Pd3Ga7 (Im-3m): calculated and measured properties

### Lattice constant a
| source | value | notes |
|---|---|---|
| r2SCAN | 8.78 Å | calculated |
| experiment | 8.772 Å | - |
| experiment | 8.76 Å | Ir3Sn7 type |